DFT results

DFT-PBEsol run on cubic CsSnI₃ finished: unit-cell parameter a = 6.158 Å, crystal density = 4.496 g/cc, average distance from each atom to its closest neighbor = 3.334 Å [measured: a = 6.219 Å (α, cubic perovskite, high-temperature phase, stable above 426 K)]
DFT-PBE run on orthorhombic ordered Zr₀.₂₅Ti₀.₇₅O₂ in C222, orthorhombic, +1% uniaxial strain along [010] finished: computed Eg (direct) = 2.272 eV
hybrid DFT (HSE06) run on rhombohedral Ag₆SiWO₈ in R3, rhombohedral finished: computed energy gap = 2.04 eV
DFT (r2SCAN) run on In6P2As3Sb in P3m1, +1% biaxial strain in the (0001) plane finished: unit-cell parameter a = 4.017 Å, cell parameter along the c axis = 20.04 Å, crystal density = 6.505 g/cc, average distance from each atom to its closest neighbor = 2.796 Å, minimum first-shell coordination distance d_min of Sb = 3.086 Å, longest Sb–X distance (X = first-shell neighbor) = 3.126 Å
DFT-PBE run on rhombohedral Y₅Al₂N₇ in R3̄m, rhombohedral finished: cell volume per atom = 13.0 Å³ per atom
PET-OMat-S (machine-learned potential) run on rhombohedral ordered Cd₀.₅Zn₀.₅Te in R3m, rhombohedral, at 1 GPa finished: cell volume per atom = 32.1 Å³ per atom
WC run on cubic perovskite CsMgF₃, +3% uniaxial strain along [111] finished: reciprocal of the direction-averaged inverse hole effective mass = 1.260 m₀
DFT (r2SCAN) run on trigonal Na₂GaAlO₄ in P3̄m1, trigonal (remark: doubtful: it includes the strain energy of another functional's geometry) finished: E_form = -2.05 eV per atom
HSE03 run on rhombohedral MnCdC₂O₆ in R3̄, rhombohedral, on the lattice of MnFeC2O6 finished: max. atomic spin moment ms = 4.153 μB
DFT (r2SCAN) run on 2H delafossite CuAlO₂, -1.2% biaxial strain in the (0001) plane (remark: without LO-TO splitting) finished: highest Γ-point phonon frequency = 878 cm-1 [measured: unstrained CuAlO2 (delafossite 3R, R-3m): highest zone-centre phonon 773 cm⁻¹ (powder, 300 K, Raman spectroscopy)]
SevenNet-0 (machine-learned potential) run on rhombohedral NaAg₄As₂ in R3̄m, rhombohedral finished: C44 = 7.78 GPa
PBE0@PBE run on InGaSe2, sheet finished: computed Eg (direct) = 3.011 eV
DFT-PBEsol run on orthorhombic Cd₃Se₂Te in Cmc2₁, orthorhombic, -2.4% uniaxial strain along [100] finished: longest Te–X distance (X = first-shell neighbor) = 2.803 Å, ⟨ε⊥⟩ = 0.827 %
DFT-PBEsol run on Ge in Ia-3, at 2.5 GPa (remark: doubtful: it includes the strain energy of another functional's geometry) finished: ΔH relative to R3̄ = 7.200 meV atom⁻¹
MACE-MPA-0+D3(BJ) (machine-learned potential) run on monoclinic ordered SnS₁.₂₅Se₀.₇₅ in Pm, monoclinic, Pm order with 33% unlike pairs finished: cell volume per atom = 23.8 Å³ per atom
vdW-DF2 run on rhombohedral Mg₄Zn₃O₇ in R3̄m, rhombohedral, R-3m order with 29% unlike pairs (remark: doubtful: it includes the strain energy of another functional's geometry) finished: energy relative to the R3m ordering = -0.072 meV atom⁻¹
DFT-PBE run on orthorhombic K₂CrO₄ in Cmcm, orthorhombic (remark: doubtful: it includes the strain energy of another functional's geometry) finished: E_form = -2.01 eV per atom [measured: K2CrO4 (Pnma): formation enthalpy -2.0783 eV/atom (298 K)]
DFT (r2SCAN) run on trigonal RuCoNiSi₆ in P3m1, trigonal finished: DOS within ~0.2 eV of EF = 0.347 states/eV per atom
PET-MAD-S 1.6 (machine-learned potential) run on rhombohedral Sc₂InAl₂N₅ in R3̄m, rhombohedral, -2.4% biaxial strain in the (11-20) plane finished: cell volume per atom = 10.0 Å³ per atom
vdW-DF-C09 run on CuPt-ordered Ga₀.₅Al₀.₅As finished: cell volume per atom = 23.3 Å³ per atom
DFT-PBE run on cubic Cu in Fm3̄m, cubic finished: cell volume per atom = 11.9 Å³ per atom [measured: volume 11.81 Å³/atom (diffraction)]
PET-OMat-S (machine-learned potential) run on rhombohedral W₃Fe in R3̄m, rhombohedral finished: lowest optical phonon frequency at Γ (imaginary shown as negative) = 86.96 cm-1
PW91 run on rock-salt MgO, +1.5% uniaxial strain along [110], other dimensions held finished: reciprocal of the direction-averaged inverse hole effective mass = 0.850 m₀, E(ε) − E(0) = 2.210 meV atom⁻¹, uniaxial stress σ (positive in tension) = 4.729 GPa
vdW-DF-cx run on B2 LuMg in Pm3̄m, cubic finished: compression modulus = 47 GPa
DFT-PBE run on KRbMn2F6 in Fm-3m, +1.5% biaxial strain in the (001) plane finished: max. atomic spin moment ms = 4.410 μB, E(ε) − E(0) = 2.044 meV atom⁻¹, half-trace of the in-plane stress tensor (compression negative) = 1.597 GPa
PET-OMat-S (machine-learned potential) run on monoclinic In₈TeSeS₆ in Cm, monoclinic, -1% biaxial strain in the (010) plane finished: cell volume per atom = 27.7 Å³ per atom
SevenNet-0 (machine-learned potential) run on hexagonal Mn₂P in P6̄2m, hexagonal finished: cell volume per atom = 11.6 Å³ per atom [measured: volume 12.26 Å³/atom (diffraction)]
PET-OMAD-S (machine-learned potential) run on tetragonal Hf₂Si₂PI in P4mm, tetragonal finished: Hill-averaged shear modulus GH = 44.24 GPa, Young's modulus E in the Hill approximation = 106.1 GPa, C11 = 203.2 GPa, C12 = 65.88 GPa, C13 = 30.08 GPa, C33 = 40.70 GPa
PBE+U run on honeycomb layered Na₃BiNi₂O₆ finished: max. atomic spin moment ms = 1.780 μB [measured: ordered moment 2.16 μB (for Ni, 2 K, saturation magnetisation per Ni above 8.3 T)]
PBE+D3(BJ) run on orthorhombic TiF₂Br₂ in Cmmm, orthorhombic (remark: without LO-TO splitting) finished: highest Γ-point phonon frequency = 420 cm-1
SevenNet-l3i5 (machine-learned potential) run on rhombohedral Bi₂FeAlO₆ in R3̄, rhombohedral, +1% biaxial strain in the (0001) plane finished: cell volume per atom = 12.1 Å³ per atom
SCAN run on rhombohedral Bi₄Se₃ in R3̄m, rhombohedral (remark: doubtful: it includes the strain energy of another functional's geometry) finished: E_form = -0.20 eV per atom